DFT results

xenotime-type lutetium phosphate by GGA-PBEsol -> bulk modulus B 157 GPa [experiment: bulk modulus 169.3 GPa (Hill average of elastic constants measured by Brillouin scattering)]
B2PSb (space group C2/m) by HSE -> enthalpy of formation 0.96 eV atom⁻¹
Mg4GeSe3S2 (space group Cm, No. 8) by LDA -> enthalpy of formation -1.16 eV atom⁻¹
Ti6O (titanium oxide) (space group P-31m, No. 162), +2% uniaxial deformation along [11-20] by HSE (remark: without LO-TO splitting) -> ω_max(Γ) 508 cm-1
Zn4SSe3 (space group P-43m) by r²SCAN -> computed E_gap 2.02 eV
Zr5Zn intermetallic (space group P-62m, No. 189) by LDA -> near-Fermi-level density of states (DOS, window half-width ≈ 0.2 eV) 1.016 states/eV per atom
In3Ga2Al2Sb7 (indium gallium aluminum antimonide) (space group I-4m2, No. 119) by PET-MAD-S 1.6+D3(BJ) (machine-learned potential) -> G_Hill 23.97 GPa, isotropic Young's modulus in the Voigt–Reuss–Hill (VRH) scheme 61.64 GPa, single-crystal elastic constant C11 84.76 GPa, single-crystal elastic constant C12 21.10 GPa, single-crystal elastic constant C13 37.50 GPa, single-crystal elastic constant C33 69.28 GPa
Ti2RhAl3 intermetallic (space group P3m1, No. 156) by GGA-PBEsol -> single-crystal elastic constant C33 271.6 GPa, single-crystal elastic constant C44 44.83 GPa, directionally averaged bare plasma frequency 3.003 eV, basal-plane Drude plasma energy ħω_p 3.578 eV, unscreened plasma frequency along c 1.205 eV, bulk resistivity × MFP, directional mean 19.88 10⁻¹⁶ Ω m²
HfTa2CN2 (space group I4mm) by optPBE-vdW -> near-Fermi-level density of states (DOS, window half-width ≈ 0.2 eV) 0.284 states/eV per atom
Sr2TiSnO6 (strontium titanium tin oxide) (space group I4/m, No. 87) by revM06 -> cell volume per atom 12.6 Å3/atom
Sc2Ga (space group I4/mmm) by r²SCAN -> basal-plane ρe-ph at 300 K 40.12 μΩ cm, phonon-limited resistivity along the c axis at 300 K 73.50 μΩ cm, electron-phonon coupling constant λ 0.436, mean free path le of conduction electrons at 300 K 3.529 nm
titanium orthosilicate (space group Pnc2, No. 30) by SevenNet-0+D3(BJ) (machine-learned potential) -> bulk modulus B 259 GPa